At the r2SCAN level, D022 Ni3Al shows an atomic volume of 11 Å3/atom.
At the LDA level, BaSr2Co3O6 (C2) shows a DOS near EF (about ±0.4 eV) of 0.702 states/eV per atom, a spin polarisation in the vicinity of the Fermi level of -88.41 % and a largest on-site spin moment of 2.439 μ_B.
According to LDA, CrGeO3 (Pmma, #51) (↑↓↑↓ spin stacking of (100) planes) has a largest on-site spin moment of 3.010 μ_B and an E − E(FM start) of -39.05 meV per Cr atom.
According to vdW-DF-C09, C6H9TlF3NO (P21/c, #14) has an atomic volume of 9 Å3/atom.
At the r2SCAN+D3(BJ) level, CsAg2PS4 (I-42m) shows a formation energy from the elements of -0.6 eV per atom.
At the PBEsol level, Nb4WCr3N4 (Amm2, #38) shows a DOS near EF (about ±0.4 eV) of 0.375 states/eV per atom.
According to vdW-DF-cx, ordered Cs0.75Na0.25Te (Immm, #71) (-1.6% [001] uniaxial strain) has a calculated band gap of 0.2 eV.
At the rVV10 level, C12H10P2Te2 (P1, #1) (pressure: 2 GPa) shows an a of 4.186 angstrom, a cell parameter along the b axis of 9.109 angstrom, a lattice parameter c of 9.341 angstrom, a theoretical density of 2.561 g cm⁻³, a ⟨dNN⟩ of 1.305 angstrom and a shortest Te nearest-neighbour distance of 2.138 angstrom.
At the PBEsol level, ordered Ga0.75Al0.25P0.5Sb0.25As0.25 (P1, #1) (pressure: 2 GPa) shows an electron band mass of 0.12 m_e.
At the r2SCAN level, Ti3Au (Pm-3n, #223) (in the Zr3Au lattice) shows a DOS near EF (about ±0.2 eV) of 1.293 states/eV per atom.
At the PBEsol level, Cs6OSe2 (P-3m1) (at 1 GPa) (remark: doubtful) shows a hole effective mass mh* harmonically averaged over directions of 1.226 m_e.
According to MACE-MPA-0 (machine-learned potential), ordered Mg0.6Hg0.4Se (I-4m2, #119) ((001) biaxial strain, ε = +0.75%) has an atomic volume of 29 Å3/atom.
At the WC level, LaCuZnGe2 (I-4m2, #119) shows a calculated band gap of 0.0 eV.
At the r2SCAN+rVV10 level, Cu4Rh2NiAl7 (C2/m, #12) (in the Ru4Rh2NiAl7 lattice) shows a DOS near EF (about ±0.4 eV) of 0.280 states/eV per atom.
According to r2SCAN, ZnGa2Po4 (Aem2, #39) (remark: doubtful: it includes the strain energy of another functional's geometry) has an energy relative to the ordered I-4 structure of 7.183 meV per atom.
According to PBEsol, alpha-AgSbS2 (C2/c, #15) ((100) biaxial strain, ε = +2.4%) has an electron band mass of 0.67 m_e.
According to r2SCAN+D3(BJ), Sb2AsTe2 (C2/m, #12) has a theoretical density of 6.273 g cm⁻³, a ⟨dNN⟩ of 2.722 angstrom, an a of 11.81 angstrom, a cell parameter along the b axis of 4.173 angstrom, a lattice parameter c of 13.57 angstrom and a cell angle beta (conventional cell) of 114.7 °.
At the r2SCAN level, Mg2CuInSe4 (I-4, #82) (pressure: 6 GPa) shows an atomic volume of 23 Å3/atom.
At the HSE06 level, SrCuSe2 (P4/mmm, #123) shows a DOS near EF (about ±0.2 eV) of 0.204 states/eV per atom and an average Fermi velocity of 10.48 10⁵ m/s.
According to HSE06, Zn3Hg2S4Te (Imm2) (+1.6% biaxial strain in the (001) plane) has a calculated band gap of 0.8 eV.
According to r2SCAN, FeNbF6 (Fm-3m) (spins alternating (311) planes) (remark: doubtful: it includes the strain energy of another functional's geometry) has a ΔE relative to the FM-initialized calculation of 256.8 meV per Fe atom.
According to r2SCAN, BaCu4As2 (R-3m, #166) ((0001) biaxial strain, ε = -0.8%) has an atomic volume of 18 Å3/atom. In experiments on unstrained BaCu4As2 (R-3m), the volume is 18.09 Å³/atom (diffraction).
At the SCAN level, ScLuO3 (R-3c, #167) shows an electron band mass of 0.68 m_e.
At the HSE12s level, TlSeS (P21/c, #14) (remark: doubtful: the cell's symmetry or starting geometry may have kept it from a lower structure) shows a calculated band gap of 1.2 eV.